DFT results

Al₂Ga₃InN₆ in Pmm2 was studied in PET-OMAD-S+D3(BJ) (machine-learned potential), where its polycrystalline shear modulus in the Voigt-Reuss-Hill approximation equals 90.53 GPa, its E_VRH equals 233.0 GPa, its Voigt-Reuss-Hill Poisson ratio ν_VRH equals 0.287, its Vickers hardness HV from an empirical formula equals 13.67 GPa, its longitudinal sound speed in the polycrystalline material equals 7.372 km/s and its transverse elastic wave velocity in the polycrystal equals 4.031 km/s.

cinnabar-type HgSe in P3₂21 was studied in DFT-PBEsol, where its polycrystalline shear modulus in the Voigt-Reuss-Hill approximation equals 14.89 GPa, its E_VRH equals 38.54 GPa, its second-order elastic constant C11 equals 47.24 GPa, its second-order elastic constant C12 equals 15.71 GPa and its second-order elastic constant C13 equals 25.47 GPa. Measurements on HgSe (F-43m) find a shear modulus of 14.8 GPa (isotropic average of measured elastic constants).

ordered Cd₀.₈Hg₀.₂Se in I4̄ was studied in DFT-PBEsol, where its polycrystalline shear modulus in the Voigt-Reuss-Hill approximation equals 15.21 GPa, its E_VRH equals 41.58 GPa, its second-order elastic constant C11 equals 68.25 GPa, its second-order elastic constant C12 equals 41.23 GPa and its second-order elastic constant C13 equals 46.14 GPa.

Within GFN1-xTB (tight binding), Al₃AsP₂ in Imm2 is found to have a polycrystalline shear modulus in the Voigt-Reuss-Hill approximation of 35.41 GPa, an E_VRH of 90.80 GPa, a Voigt-Reuss-Hill Poisson ratio ν_VRH of 0.282, a Vickers hardness HV from an empirical formula of 5.347 GPa, a longitudinal sound speed in the polycrystalline material of 6.439 km/s and a transverse elastic wave velocity in the polycrystal of 3.547 km/s.

Within EAM (force field), Cu₂Ti in P6/mmm is found to have a polycrystalline shear modulus in the Voigt-Reuss-Hill approximation of 43.30 GPa, an E_VRH of 114.0 GPa, a second-order elastic constant C11 of 190.5 GPa, a second-order elastic constant C12 of 78.84 GPa, a second-order elastic constant C13 of 47.98 GPa and a second-order elastic constant C33 of 200.5 GPa.

Within MACE-MPA-0 (machine-learned potential), HfZrAsP in P-6m2 is found to have a polycrystalline shear modulus in the Voigt-Reuss-Hill approximation of 86.68 GPa, an E_VRH of 214.0 GPa, a second-order elastic constant C11 of 217.1 GPa, a second-order elastic constant C12 of 66.97 GPa, a second-order elastic constant C13 of 101.2 GPa and a second-order elastic constant C33 of 245.4 GPa.

Within PET-MAD-S 1.6 (machine-learned potential), Br₆Ge₂Pb in C2/m is found to have a polycrystalline shear modulus in the Voigt-Reuss-Hill approximation of 2.22 GPa, an E_VRH of 5.41 GPa, a Voigt-Reuss-Hill Poisson ratio ν_VRH of 0.220, a longitudinal sound speed in the polycrystalline material of 1.372 km/s, a transverse elastic wave velocity in the polycrystal of 0.823 km/s and a Debye temperature ΘD from the average sound velocity of 75.17 K.

Within DFT-PBEsol, ordered BaS₀.₅Te₀.₅ in R3̄m is found to have a polycrystalline shear modulus in the Voigt-Reuss-Hill approximation of 21.30 GPa, an E_VRH of 53.90 GPa, a second-order elastic constant C11 of 64.43 GPa, a second-order elastic constant C12 of 21.78 GPa and a second-order elastic constant C13 of 28.67 GPa.

BaHgInPd in R3m was studied in PET-MAD-S 1.6 (machine-learned potential), where its polycrystalline shear modulus in the Voigt-Reuss-Hill approximation equals 14.96 GPa, its E_VRH equals 40.64 GPa, its second-order elastic constant C11 equals 81.99 GPa, its second-order elastic constant C12 equals 57.56 GPa, its second-order elastic constant C13 equals 29.86 GPa and its second-order elastic constant C33 equals 55.04 GPa.

BaLaSb₂Zn₂ in P3̄m1 was studied in PET-MAD-S 1.6 (machine-learned potential), where its polycrystalline shear modulus in the Voigt-Reuss-Hill approximation equals 28.23 GPa, its E_VRH equals 70.81 GPa, its second-order elastic constant C11 equals 91.97 GPa, its second-order elastic constant C12 equals 26.30 GPa, its second-order elastic constant C13 equals 31.78 GPa and its second-order elastic constant C33 equals 70.20 GPa.

Within PET-OMAD-S (machine-learned potential), BaMgPd2In2 in P-3m1 is found to have a polycrystalline shear modulus in the Voigt-Reuss-Hill approximation of 18.43 GPa, an E_VRH of 49.49 GPa, a second-order elastic constant C11 of 89.42 GPa, a second-order elastic constant C12 of 42.47 GPa, a second-order elastic constant C13 of 40.60 GPa and a second-order elastic constant C33 of 58.18 GPa.

Within MACE-MPA-0 (machine-learned potential), CaPdZn₆ in P4/mmm is found to have a polycrystalline shear modulus in the Voigt-Reuss-Hill approximation of 10.76 GPa, an E_VRH of 30.20 GPa, a second-order elastic constant C11 of 65.72 GPa, a second-order elastic constant C12 of 38.07 GPa, a second-order elastic constant C13 of 50.01 GPa and a second-order elastic constant C33 of 69.29 GPa.

Within DFT-PBEsol, CsCdTlCl6 in P312 is found to have a polycrystalline shear modulus in the Voigt-Reuss-Hill approximation of 5.41 GPa, an E_VRH of 14.51 GPa, a second-order elastic constant C11 of 28.70 GPa, a second-order elastic constant C12 of 15.76 GPa and a second-order elastic constant C13 of 10.71 GPa.

In2Te5 in I4/m was studied in PET-OMAD-S (machine-learned potential), where its polycrystalline shear modulus in the Voigt-Reuss-Hill approximation equals 15.89 GPa, its E_VRH equals 38.58 GPa, its second-order elastic constant C11 equals 42.83 GPa, its second-order elastic constant C12 equals 7.99 GPa, its second-order elastic constant C13 equals 12.43 GPa and its second-order elastic constant C33 equals 53.26 GPa.

Within DFT-PBEsol, F₅K₂NaRb₂ in C2/m is found to have a polycrystalline shear modulus in the Voigt-Reuss-Hill approximation of 16.40 GPa, an E_VRH of 41.70 GPa, a Voigt-Reuss-Hill Poisson ratio ν_VRH of 0.272, a longitudinal sound speed in the polycrystalline material of 4.011 km/s and a transverse elastic wave velocity in the polycrystal of 2.246 km/s.

Within DFT-PBEsol, CaNbO₆Ta in Cm is found to have a polycrystalline shear modulus in the Voigt-Reuss-Hill approximation of 51.68 GPa, an E_VRH of 132.7 GPa, a Voigt-Reuss-Hill Poisson ratio ν_VRH of 0.283, a longitudinal sound speed in the polycrystalline material of 5.554 km/s and a transverse elastic wave velocity in the polycrystal of 3.054 km/s.

Sr2Ag4Ga2SnSi in C2 was studied in MACE-MPA-0 (machine-learned potential), where its polycrystalline shear modulus in the Voigt-Reuss-Hill approximation equals 11.27 GPa, its E_VRH equals 31.43 GPa, its frequency of the highest optical mode at Γ in the computed cell equals 220.8 cm⁻¹, its Voigt-Reuss-Hill Poisson ratio ν_VRH equals 0.394, its longitudinal sound speed in the polycrystalline material equals 3.161 km/s and its transverse elastic wave velocity in the polycrystal equals 1.323 km/s.

AlCu₄Ni in P4/mmm was studied in DFT-HSE06 (remark: doubtful: the cell is unstable against strain in DFT), where its polycrystalline shear modulus in the Voigt-Reuss-Hill approximation equals 39.98 GPa, its E_VRH equals 109.3 GPa, its second-order elastic constant C11 equals 146.1 GPa, its second-order elastic constant C12 equals 137.2 GPa, its second-order elastic constant C13 equals 126.8 GPa and its second-order elastic constant C33 equals 152.1 GPa.

Within DFT-PBEsol, AgCuCdSnS4 in I-4 is found to have a polycrystalline shear modulus in the Voigt-Reuss-Hill approximation of 20.34 GPa, an E_VRH of 55.50 GPa, a second-order elastic constant C11 of 81.07 GPa, a second-order elastic constant C12 of 58.49 GPa, a second-order elastic constant C13 of 61.22 GPa and a second-order elastic constant C33 of 91.05 GPa.

Within PET-MAD-S 1.6 (machine-learned potential), CdMgSeTe₂Zn in C2 is found to have a polycrystalline shear modulus in the Voigt-Reuss-Hill approximation of 17.27 GPa, an E_VRH of 45.67 GPa, a frequency of the highest optical mode at Γ in the computed cell of 292.7 cm⁻¹, an E_mix (ref. MgCdZnSe₃ and MgCdZnTe₃, both Imm2) of 17.07 meV/atom, a Voigt-Reuss-Hill Poisson ratio ν_VRH of 0.322 and a longitudinal sound speed in the polycrystalline material of 3.653 km/s.

Within PET-OMat-S (machine-learned potential), Ni₇Rh in Fm3̄m is found to have a polycrystalline shear modulus in the Voigt-Reuss-Hill approximation of 95.15 GPa, an E_VRH of 246.4 GPa, a second-order elastic constant C11 of 279.5 GPa, a second-order elastic constant C12 of 160.9 GPa, a second-order elastic constant C44 of 130.7 GPa and a Voigt-Reuss-Hill Poisson ratio ν_VRH of 0.295.

Ca₂Hf₃O₈ in C2/m was studied in DFT-PBEsol, where its polycrystalline shear modulus in the Voigt-Reuss-Hill approximation equals 53.21 GPa, its E_VRH equals 139.5 GPa, its Voigt-Reuss-Hill Poisson ratio ν_VRH equals 0.311, its longitudinal sound speed in the polycrystalline material equals 5.328 km/s and its transverse elastic wave velocity in the polycrystal equals 2.791 km/s.

AlCuPt₂ in Pmmm was studied in PET-MAD-S 1.6 (machine-learned potential), where its polycrystalline shear modulus in the Voigt-Reuss-Hill approximation equals 78.11 GPa, its E_VRH equals 204.9 GPa, its relative energy E_rel (reference: I4/mmm structure) equals 26.24 meV/atom, its Voigt-Reuss-Hill Poisson ratio ν_VRH equals 0.311, its longitudinal sound speed in the polycrystalline material equals 4.446 km/s and its transverse elastic wave velocity in the polycrystal equals 2.326 km/s.

Cu₄Mg₃S₅Se₂ in R3m was studied in MACE-MPA-0 (machine-learned potential), where its polycrystalline shear modulus in the Voigt-Reuss-Hill approximation equals 13.10 GPa, its E_VRH equals 36.44 GPa, its second-order elastic constant C11 equals 79.03 GPa, its second-order elastic constant C12 equals 45.89 GPa, its second-order elastic constant C13 equals 39.31 GPa and its second-order elastic constant C33 equals 95.88 GPa.